Within PBEsol, HfPdSn [Cmcm] is found to have an average volume per atom of 18.5 A^3/atom. In experiments on HfPdSn (F-43m), the volume is 20.83 Å³/atom (diffraction). Within HSE06, orthorhombic InBPSb [Pmm2, no. 25] is found to have an average volume per atom of 21.3 A^3/atom. Within PBEsol, tetragonal TaNa₂FrO₄ [I4̄2m, no. 121] is found to have an average volume per atom of 18.3 A^3/atom. tetragonal Mg₃BN₃ [P4/mmm, no. 123] was studied in PBEsol, where its average volume per atom equals 10.7 A^3/atom. Experimentally, Mg3BN3 (P63/mmc) has a volume of 12.46 Å³/atom (diffraction). monoclinic RbI₂ [C2/m, no. 12] was studied in r²SCAN, where its average volume per atom equals 50.6 A^3/atom. tetragonal Mo₅Ta [P4/mmm, no. 123] was studied in r²SCAN, where its average volume per atom equals 16.0 A^3/atom. orthorhombic AlSc₆N₇ [Immm, no. 71] was studied in HSE12s, where its average volume per atom equals 10.8 A^3/atom. cubic GaCoMn₂ [F4̄3m, no. 216] (biaxial ε∥ = +3.6%, (001) plane) was studied in mBEEF, where its average volume per atom equals 12.9 A^3/atom. 1T-PdSe₂ [P3̄m1, no. 164] ([0001] axis strained uniaxially by +1%) was studied in r²SCAN, where its average volume per atom equals 20.7 A^3/atom. Experiment gives unstrained PdSe2 (Pbca) a volume of 21.20 Å³/atom (diffraction). trigonal IrRu [P3m1, no. 156] was studied in r2SCAN+rVV10, where its average volume per atom equals 13.8 A^3/atom. Within PBEsol+D3(BJ), tetragonal Mg₄K₂Cs₂SbAs₃ [I4mm, no. 107] (biaxial ε∥ = -0.75%, (001) plane) is found to have an average volume per atom of 28.0 A^3/atom. ZnAgCu [P3m1] was studied in SevenNet-l3i5 (machine-learned potential), where its average volume per atom equals 15.1 A^3/atom. cubic Au₅Sr [F4̄3m, no. 216] was studied in r2SCAN+rVV10, where its average volume per atom equals 20.3 A^3/atom. Experimentally, Au5Sr (P6/mmm) has a volume of 21.10 Å³/atom (diffraction). Within rMS-RPBEl, orthorhombic Be₃MgSe₃Te [Pmm2, no. 25] is found to have an average volume per atom of 21.1 A^3/atom. Within r2SCAN+rVV10, tetragonal Ni₂MoTi₃ [P4/mmm, no. 123] is found to have an average volume per atom of 14.0 A^3/atom. CoN [F-43m] (-4.5% uniaxial strain along [110]) was studied in PET-OMAD-S (machine-learned potential), where its average volume per atom equals 9.1 A^3/atom.